{"compound": "Hf3Pd", "space_group": "P4/mmm", "method": "r2SCAN+SOC", "volume [Å^3/atom]": 19.9}
{"compound": "ZrTi3Si4", "space_group": "Cm", "system": "-2% uniaxial strain along [100]", "method": "r2SCAN+D3(BJ)", "volume [Å^3/atom]": 15.1}
{"compound": "CuAl3", "space_group": "Pmmn", "method": "LDA", "volume [Å^3/atom]": 14.4}
{"compound": "L12 MnNi3", "system": "-1% uniaxial strain along [001]", "method": "TM", "volume [Å^3/atom]": 10.9, "lab value": "unstrained MnNi3 (Pm-3m): volume 11.60 Å³/atom (diffraction)"}
{"compound": "Ba4N2FCl", "space_group": "R-3m", "method": "HSE", "volume [Å^3/atom]": 25.3}
{"compound": "ZnB2O4", "space_group": "Cccm", "method": "B3LYP", "volume [Å^3/atom]": 8.5}
{"compound": "TiNb2N", "space_group": "P4/nmm", "method": "r2SCAN+SOC", "volume [Å^3/atom]": 14.1}
{"compound": "BaLa2HfO6", "space_group": "R3", "method": "GGA-PBEsol", "volume [Å^3/atom]": 16.5}